We ran SG4 on BaAuIn (#187) (cell parameters taken from BaPdIn) and found that its calculated band gap is 0.00 eV.
When AgAlS2 (P3m1) (+3.38% shear strain between [0001] and [11-20]) is calculated with AM05, the calculated band gap is 1.69 eV. In the lab, unstrained AgAlS2 (I-42d) shows a band gap of 3.13 eV (single crystal, room-temperature gap).
When Sr3GeO4 (Amm2) is calculated with N12-SX, the calculated band gap is 3.13 eV.
When Ag4TeS7 (#1) is calculated with HSE06, the calculated band gap is 2.35 eV.